Computed values

We ran DFT-PBEsol on the (100) facet of PdSeS in Pca2₁, #29 (film thickness 8.5 Å) and found that its ionization potential is 5.17 eV.

When the (100) facet of ordered In₀.₇₅Ga₀.₂₅Te₀.₅Se₀.₅ in C2, #5 (film thickness 8.2 Å) is calculated with DFT-PBEsol (remark: doubtful: the cells may differ in a second way, such as a distortion that only some of them made, so their differences needn't come from the stated change), the ionization potential is 4.87 eV.

We ran HSEsol on the (110) facet of chalcopyrite CuInSe₂ in I4̄2d, #122 (film thickness 8.1 Å) and found that its ionization potential is 5.77 eV. Measurements on CuInSe2 (I-42d) find an ionisation energy of 5.65 eV (single crystal, (011) face, photoelectron spectroscopy).

We ran HSE06@PBE on a (100) film of HfO2 (about 10 Å thick, with S for the outermost O) and found that its ionization potential is 7.18 eV.

We ran DFT-PBE on the (11-20) surface of MgS2 in R-3m (21.9 Å film) and found that its ionization potential is 5.15 eV.

We ran vdW-DF-C09 on the (112̄0) facet of MgCdZnO₃ in P3m1, #156 (film thickness 5.0 Å) and found that its ionization potential is 5.34 eV.

We ran DFT-PBEsol on the (11-20) surface of AlInO3 in R3c (5.2 Å film) and found that its ionization potential is 6.46 eV.

We ran DFT (LDA) on a two-dimensional structure of ordered HfNCl₀.₅Br₀.₅ in R3m, #160 (1L nanosheet) (remark: doubtful) and found that its ionization potential is 6.27 eV.